- Ba<sub>3</sub>MgCdSb<sub>2</sub>Te<sub>2</sub> (R3m, no. 160): r2SCAN+rVV10 bulk modulus B<sub>0</sub> 37 GPa
- Cs6Pb6Ti4Si2O21 (P-31m): r2SCAN meta-GGA shear modulus of elasticity 20 GPa, elastic modulus 50 GPa
- KHf<sub>2</sub>Ta<sub>6</sub>C<sub>4</sub>Se<sub>8</sub> (P-3m1, no. 164): r2SCAN meta-GGA net spin moment 0.00 μ_B/atom
- RuB144O23 (P3m1): r2SCAN meta-GGA net spin moment 0.00 μ_B/atom
- Bi2O2(TeO3) (Aem2): r2SCAN+rVV10 mean atomic volume 16.3 Å^3/atom [measured: volume = 16.48 Å³/atom (diffraction)]
- Ba<sub>8</sub>Bi<sub>4</sub>ScGa<sub>3</sub>O<sub>24</sub> (I4/mmm, no. 139): r2SCAN meta-GGA shear modulus of elasticity 85 GPa, elastic modulus 212 GPa
- Ti<sub>6</sub>MnCu<sub>4</sub>Cd<sub>2</sub> (I4/mmm, no. 139): r2SCAN meta-GGA ρ<sub>calc</sub> 6.90 g/cm³, E<sub>compound</sub> − E<sub>competing</sub> phases 37 meV/atom, cohesive energy 3.87 eV atom⁻¹, total density of states (TDOS) at E<sub>F</sub> 0.51 per eV per atom
- Ag<sub>3</sub>Al<sub>5</sub>S<sub>9</sub> (Cc, no. 9): DD-r2SCANH with spin-orbit coupling calculated band gap 3.58 eV
- BaBeO<sub>2</sub> (Cmcm, no. 63): HSE06 hybrid DFT calculated band gap 4.36 eV
- Ba<sub>3</sub>Mo<sub>2</sub>O<sub>9</sub> (P6<sub>3</sub>/mmc, no. 194): r2SCAN+U ρ<sub>calc</sub> 5.69 g/cm³, E<sub>compound</sub> − E<sub>competing</sub> phases 75 meV/atom
- B2 IrAl (Pm-3m), (211) surface: r2SCAN meta-GGA E<sub>vac</sub> − E<sub>F</sub> 4.87 eV
- SbAsS3 (Pnma), Ge on As's site: the study of a defect (r2SCAN+rVV10, along one configuration coordinate) Huang–Rhys parameter S of the defect center 17.7, acceptor-related photoluminescence bandwidth (room temperature) 0.39 eV
- β-Sr2SiO4 (P21/c): r2SCAN meta-GGA shear modulus of elasticity 50 GPa, elastic modulus 127 GPa
- In<sub>2</sub>HfBr<sub>6</sub> (Fm-3m, no. 225): r2SCAN meta-GGA mean atomic volume 32.6 Å^3/atom
- Ba<sub>2</sub>LaTh<sub>2</sub>Sb<sub>3</sub>S<sub>2</sub> (I4/mmm, no. 139): r2SCAN+rVV10 formation enthalpy -1.69 eV atom⁻¹
- MnPt<sub>4</sub> (001) (C2/m, no. 12): RPBE DFT (RPBE) adsorption energy for H* -0.23 eV
- Sr2HfTiO6 (P21/c), neutral O vacancy, O-rich: r2SCAN+U defect formation enthalpy ΔH<sub>f</sub> 6.76 eV
- CsBa14GdNi16O32 (Pm): r2SCAN+U (remark: the magnetic order is undecided) maximum local magnetic moment 6.88 Bohr magnetons, μ<sub>0M</sub> 0.06 T, energy of the lowest non-ferromagnetic order relative to the ferromagnetic state 0.0 meV per magnetic atom
- Na<sub>3</sub>AlO<sub>3</sub> (P-1, no. 2): r2SCAN meta-GGA mean atomic volume 13.2 Å^3/atom
- Si3AsP2 (C2/m): HSE06 hybrid DFT formation enthalpy -0.16 eV atom⁻¹
- Sc<sub>4</sub>C<sub>2</sub>SI (R-3m, no. 166): r2SCAN meta-GGA formation enthalpy -1.23 eV atom⁻¹
- MgHg<sub>3</sub>Se<sub>4</sub> (P-43m, no. 215): r2SCAN+rVV10 mean atomic volume 28.2 Å^3/atom
- LiCa<sub>2</sub>IBr<sub>2</sub>ClF (P2<sub>1</sub>/m, no. 11): HSE06 hybrid DFT calculated band gap 4.44 eV
- RaBe<sub>2</sub>As<sub>2</sub> (I4/mmm, no. 139): HSE06 hybrid DFT calculated minimum direct energy gap 1.05 eV, calculated electronic band gap E<sub>g</sub> with SOC included 0.71 eV